KHfO₃ (C2/m) / DFT-HSE06 / unit cell dimension a 11.06 Å / length of lattice vector b 4.116 Å / length of lattice vector c 7.209 Å / D_calc 6.185 g/cm3 / mean nearest-neighbour distance 2.028 Å / conventional-cell β 119.7 °
hexagonal GaP, Ir_Ga center, 1-in-18 replacement / DFT-r2SCAN / unit cell dimension a 3.847 Å / length of lattice vector c 6.292 Å / mean dopant-site bond length (CN = 4) 2.277 Å / relative change in mean atomic volume -0.447 %
HfZrTi₂As₂ (I4mm) / DFT-r2SCAN / unit cell dimension a 3.763 Å / length of lattice vector c 14.81 Å / D_calc 8.164 g/cm3 / mean nearest-neighbour distance 2.703 Å / separation of the closest pair of atoms 2.661 Å
MgSnSb (P1) / DFT-PBEsol / unit cell dimension a 4.710 Å / length of lattice vector b 4.725 Å / length of lattice vector c 9.780 Å
Ga₃Al₂P₂As₃ (Cm) / DFT-r2SCAN / unit cell dimension a 13.10 Å / length of lattice vector b 3.951 Å / length of lattice vector c 9.675 Å
AgGaTe₂ (I4̄2d), Re_Ga center, 1-in-8 replacement / DFT-r2SCAN / unit cell dimension a 6.341 Å / length of lattice vector c 12.16 Å / mean dopant-site bond length (CN = 4) 2.565 Å / relative change in mean atomic volume -0.325 %
La2FeCoCGe2 (Cm) / DFT-PBEsol / unit cell dimension a 10.94 Å / length of lattice vector b 4.025 Å / length of lattice vector c 7.117 Å / D_calc 7.383 g/cm3 / mean nearest-neighbour distance 2.199 Å / conventional-cell β 127.9 °
Y₃Au₅ (P6̄2m) / DFT-PBEsol / unit cell dimension a 7.280 Å / length of lattice vector c 3.736 Å / D_calc 12.12 g/cm3 / mean nearest-neighbour distance 2.900 Å / mean separation ⟨d⟩ between yttrium and its 8 closest neighbors 2.998 Å
Li₂VF₆ (P4₂/mnm) / DFT-r2SCAN / unit cell dimension a 4.566 Å / length of lattice vector c 8.915 Å [observed: a = 4.6, c = 8.966 Å (powder X-ray diffraction)]
ThCrS₃ (Pnma) / DFT-PBEsol (remark: not the ground state) / unit cell dimension a 7.092 Å / length of lattice vector b 8.882 Å / length of lattice vector c 5.837 Å / D_calc 6.868 g/cm3 / mean nearest-neighbour distance 2.462 Å / separation of the closest pair of atoms 2.328 Å
ordered MnBr₀.₅I₂.₅ (Amm2) / r2SCAN+rVV10 / unit cell dimension a 6.616 Å / length of lattice vector b 11.97 Å / length of lattice vector c 6.793 Å / D_calc 5.088 g/cm3 / mean nearest-neighbour distance 2.702 Å / mean separation ⟨d⟩ between bromine and its 2 closest neighbors 2.567 Å
V2S (P4/nmm) / r2SCAN+D3(BJ) / unit cell dimension a 3.063 Å / length of lattice vector c 8.865 Å / D_calc 5.347 g/cm3 / mean nearest-neighbour distance 2.399 Å / mean separation ⟨d⟩ between sulfur and its 5 closest neighbors 2.384 Å
CrMo₂CN₂ (P6̄m2), Se_N center, 1-in-8 replacement / DFT-r2SCAN (remark: doubtful: the cells may be in different spin or electronic states, so their differences needn't come from the stated change) / unit cell dimension a 2.933 Å / length of lattice vector c 8.413 Å / relative change in mean atomic volume 9.909 %
Hf₆In₅Sb (Cmmm) / DFT-r2SCAN / unit cell dimension a 4.396 Å / length of lattice vector b 13.39 Å / length of lattice vector c 8.749 Å / D_calc 11.39 g/cm3 / mean nearest-neighbour distance 3.062 Å / separation of the closest pair of atoms 3.000 Å
SrRh₂O₆ (P3̄1m) / DFT-r2SCAN (remark: doubtful: the cells may be in different spin or electronic states, so their differences needn't come from the stated change) / unit cell dimension a 5.192 Å / length of lattice vector c 5.341 Å
TiRh3 (Pm-3m) / DFT-r2SCAN / unit cell dimension a 3.825 Å / D_calc 10.58 g/cm3 / mean nearest-neighbour distance 2.705 Å / mean separation ⟨d⟩ between rhodium and its 12 closest neighbors 2.705 Å [observed: a = 3.821 Å (AuCu3 type), density 10.51 g/cm³]